Simulation summary

crystal; symmetry; theory; theoretical min. direct gap [eV]; lab value
GeS; P63mc, No. 186; HSE06; 2.98; GeS (Pnma): smallest direct gap 1.59 eV (single crystal, 295 K, photoreflectance)